{"formula": "Tl2Cd3Se4", "sg": "Pnma, #62", "xc": "r²SCAN+rVV10", "bulk modulus [GPa]": 32}
{"formula": "Li2VO2", "sg": "P-3m1", "xc": "DFT (r2SCAN)", "bulk modulus [GPa]": 123}
{"formula": "Li2ZrN2", "sg": "P-3m1, #164", "xc": "r²SCAN+rVV10", "bulk modulus [GPa]": 146}
{"formula": "Eu2CdZn", "sg": "Fm-3m, #225", "xc": "DFT (r2SCAN)", "bulk modulus [GPa]": 36}
{"formula": "ZrNbGe", "sg": "I4/mmm, #139", "xc": "DFT (r2SCAN)", "bulk modulus [GPa]": 152}
{"formula": "CoAsO4", "sg": "P2_1/c, #14", "case": "nonmagnetic calculation", "xc": "DFT (PBE)", "bulk modulus [GPa]": 195}
{"formula": "LaAg2In", "sg": "Fm-3m, #225", "xc": "DFT (r2SCAN)", "bulk modulus [GPa]": 72}
{"formula": "ScCo3C", "sg": "Cmcm, #63", "xc": "DFT (r2SCAN)", "bulk modulus [GPa]": 168}
{"formula": "nitratine (NaNO3)", "xc": "DFT (r2SCAN)", "bulk modulus [GPa]": 33, "lab value": "bulk modulus = 26.2 GPa"}
{"formula": "goethite (FeO(OH))", "sg": "Pnma", "xc": "r²SCAN+rVV10", "bulk modulus [GPa]": 124, "lab value": "bulk modulus = 111 GPa (compression to 24.5 GPa at room temperature)"}
{"formula": "ZrPtGe", "sg": "P-62m, #189", "xc": "DFT (r2SCAN)", "bulk modulus [GPa]": 179}
{"formula": "C11b HfPd2", "xc": "DFT (PBE)", "bulk modulus [GPa]": 157}
{"formula": "BaPa2VN5", "sg": "Immm, #71", "xc": "DFT (r2SCAN)", "bulk modulus [GPa]": 185}
{"formula": "L12 LuPt3", "xc": "DFT (PBE)", "bulk modulus [GPa]": 183}
{"formula": "Be11C4N2", "sg": "C2/m", "xc": "r²SCAN+rVV10", "bulk modulus [GPa]": 167}
{"formula": "CoO2", "sg": "I4/m, #87", "xc": "DFT (r2SCAN)", "bulk modulus [GPa]": 155}
{"formula": "tetragonal Zr2Cu", "xc": "DFT (PBE)", "bulk modulus [GPa]": 109}
{"formula": "Pa3Co2", "sg": "R-3", "xc": "DFT (r2SCAN)", "bulk modulus [GPa]": 128}
{"formula": "W2NiB2", "sg": "I4/mmm, #139", "xc": "DFT (r2SCAN)", "bulk modulus [GPa]": 254}
{"formula": "PtAlSi", "sg": "F-43m, #216", "xc": "DFT (r2SCAN)", "bulk modulus [GPa]": 165}
{"formula": "LuSbO4", "sg": "P2/c, #13", "xc": "DFT (r2SCAN)", "bulk modulus [GPa]": 138}
{"formula": "Cs2Hg3S4", "sg": "Ibam, #72", "xc": "r²SCAN+rVV10", "bulk modulus [GPa]": 28}
{"formula": "YPtGa", "sg": "Pnma, #62", "xc": "DFT (r2SCAN)", "bulk modulus [GPa]": 122}
{"formula": "ScPtBe", "sg": "P6_3/mmc, #194", "xc": "DFT (r2SCAN)", "bulk modulus [GPa]": 124}
{"formula": "Ti2Al3C4", "sg": "P63/mmc", "xc": "DFT (PBE)", "bulk modulus [GPa]": 192}
{"formula": "HfNiAl", "sg": "P-62m, #189", "xc": "DFT (PBE)", "bulk modulus [GPa]": 146}
{"formula": "TaCo3", "sg": "P6_3/mmc, #194", "xc": "DFT (r2SCAN)", "bulk modulus [GPa]": 253}
{"formula": "CaTbMg2", "sg": "Fm-3m, #225", "xc": "DFT (PBE)", "bulk modulus [GPa]": 34}
{"formula": "LuAuSn", "sg": "F-43m, #216", "xc": "DFT (r2SCAN)", "bulk modulus [GPa]": 96}
{"formula": "Sr2SnS4", "sg": "Ama2, #40", "xc": "r²SCAN+rVV10", "bulk modulus [GPa]": 38}
{"formula": "D022 VNi3", "sg": "I4/mmm", "xc": "DFT (r2SCAN)", "bulk modulus [GPa]": 241}
{"formula": "NaVReO6", "sg": "F-43m", "xc": "DFT (PBE)", "bulk modulus [GPa]": 181}